Calculations on the (221) surface plane of zirconium aluminum nitride Zr₃Al₂N (space group P4₁32) with r²SCAN yield a surface energy γ of 1.84 J m⁻².

With G0W0@r2SCAN, we obtain for the Rh-In compound Rh₂In₃ (space group P3̄m1) a hot-electron lifetime at 2 eV (G0W0) of 8.4 fs, a λ_IMFP of electrons at an energy of 2 eV (G0W0) of 7.0 nm, a λ_IMFP of electrons at an energy of 5 eV (G0W0) of 2.69 nm, a G0W0 quasiparticle lifetime of holes 2 eV below the Fermi level of 3.5 fs and a G0W0 hole inelastic mean free path at 2 eV of 0.8 nm.

With DD-RSH-CAM with spin-orbit coupling, we obtain for Al5As3Se3 (space group Pmm2) a calculated bandgap energy of 2.36 eV.

With HSE, we obtain for BaMgSi (space group Pnma) a volume per atom of 27.7 Å^3/atom. Experiment gives BaMgSi (P4/nmm) a volume of 27.88 Å³/atom (diffraction).

With r²SCAN, we obtain for Li2AuGa (space group F-43m) a net magnetization of 0.00 Bohr magnetons per atom.

With r²SCAN, we obtain for ordered Hf₀.₂₅Ti₀.₇₅B₂ (space group P6/mmm) a bulk modulus of 259 GPa.

With r²SCAN, we obtain for the bismuth cobalt oxide Bi₆CoO₁₂ (space group P1̄) a phonon mean-free-path at a normalised accumulated thermal conductivity of 0.5 at 300 K (Peierls–Boltzmann equation, r²SCAN) of 9.3 nm and a Γ_4ph/Γ_total of heat-carrying phonons at 300 K (r2SCAN, BTE) of 19.0 %.

With r²SCAN, we obtain for the strontium vanadium oxide Sr₃VO₆ (space group Cmc2₁) (remark: without LO-TO splitting) a highest Γ-point phonon frequency of 849 cm-1.